MnC2O6 [P21/c, No. 14]; LDA; largest spin moment on one atom: 2.773 μB
Hf5Ni9As7 [Amm2, No. 38]; PBE; largest spin moment on one atom: 0.000 μB
K2NaVO3 [P42/mnm]; r²SCAN; largest spin moment on one atom: 0.000 μB
Li2Ni2SeO6 [C2/m]; PBE+U; largest spin moment on one atom: 1.760 μB
Hf3Zr2NiSn3 [P63/mcm, No. 193]; PBE; largest spin moment on one atom: 0.000 μB
EuPd2Ge2 [P4/nmm, No. 129], +1.5% (110) biaxial strain; revPBE; largest spin moment on one atom: 7.002 μB
Mg2NiAlO5 [Ima2]; PBE+U; largest spin moment on one atom: 1.330 μB
Cu3Mn2SbO6 [C2/m, No. 12]; r²SCAN; largest spin moment on one atom: 4.530 μB
Ti3Fe4Al4 [Immm, No. 71]; PBE; largest spin moment on one atom: 0.040 μB
Na6PtV2F18 [P1, No. 1]; r²SCAN; largest spin moment on one atom: 0.960 μB
cubic europium titanate; PBE; largest spin moment on one atom: 6.868 μB
Na4CuPdF8 [P-1, No. 2]; HSE06; largest spin moment on one atom: 0.814 μB
AgVOF4 [P21/c, No. 14]; PBE+U; largest spin moment on one atom: 0.000 μB
double perovskite LiLa2RuO6, -0.75% (010) biaxial strain; HSE06@PBE; largest spin moment on one atom: 1.919 μB; vs expt.: unstrained LiLa2RuO6 (P21/c): ordered moment = 2.2 μB (powder, for Ru, neutron diffraction)
Co2Si2O7 [C2/c]; PBE+U; largest spin moment on one atom: 3.090 μB
NaCrSe2 [R-3m, No. 166], +2% (0001) biaxial strain; PBE+U; largest spin moment on one atom: 3.366 μB; vs expt.: unstrained NaCrSe2 (R-3m): ordered moment = 2.36 μB (for Cr, powder neutron diffraction)
SrMnSb2 [I-4m2, No. 119], under 8 GPa pressure; r²SCAN; largest spin moment on one atom: 3.957 μB; vs expt.: SrMnSb2 (orthorhombic Pnma) at ambient pressure: ordered moment = 4 μB (single crystal, for Mn, 80 K, single-crystal neutron diffraction)
NiF2, sheet; TPSS; largest spin moment on one atom: 1.702 μB
corundum vanadium sesquioxide [R-3c, No. 167], +1.5% (0001) biaxial strain; r²SCAN; largest spin moment on one atom: 1.890 μB; vs expt.: unstrained V2O3 (R-3c): ordered moment = 1.2 μB (for V)
MgFe2O4 [Fd-3m]; PBE+U (remark: not the ground state); largest spin moment on one atom: 4.319 μB; vs expt.: ordered moment = 2.48 μB (spinel, for Fe, Fe3+ on octahedral B site, 14 mol% Mg on A sites, neutron diffraction)
AgMn3F7 [Imma, No. 74]; r²SCAN; largest spin moment on one atom: 4.620 μB
Mg2CoV2O8 [Cmce, No. 64]; r²SCAN; largest spin moment on one atom: 2.660 μB
bismuth ferrite [R3m, No. 160], under 12 GPa pressure; PBE+U (remark: doubtful); largest spin moment on one atom: 4.234 μB; vs expt.: BiFeO3 (R3c) at ambient pressure: ordered moment = 3.75 μB (for Fe)
CdZnMn4O8 [F222, No. 22], under biaxial strain of +3% in the (001) plane, other dimensions fixed; LDA+U; largest spin moment on one atom: 3.825 μB